triclinic As4O4F12 in P-1; r²SCAN+D4; average volume per atom: 13.2 Å³ per atom
monoclinic lithium yttrium iodide in C2/m; HSE06+D3; average volume per atom: 30.6 Å³ per atom
cubic LuScIrPt in F-43m; PBE; average volume per atom: 18.6 Å³ per atom
hexagonal sodium hydroxide in P6_3/mcm; r2SCAN; average volume per atom: 9.6 Å³ per atom [experimental value: NaOH (P21/m): volume = 10.98 Å³/atom (diffraction)]
trigonal NaTi6H2Cl14 in P-3m1; r²SCAN+rVV10; average volume per atom: 21.5 Å³ per atom
tetragonal MgZn3Te4 in P-4m2; r²SCAN+rVV10; average volume per atom: 29.4 Å³ per atom
Ba2CrOsO6 in P63mc; r2SCAN; average volume per atom: 13.4 Å³ per atom
orthorhombic BaZrTeSe2 in Pnma; r²SCAN+D3; average volume per atom: 29.8 Å³ per atom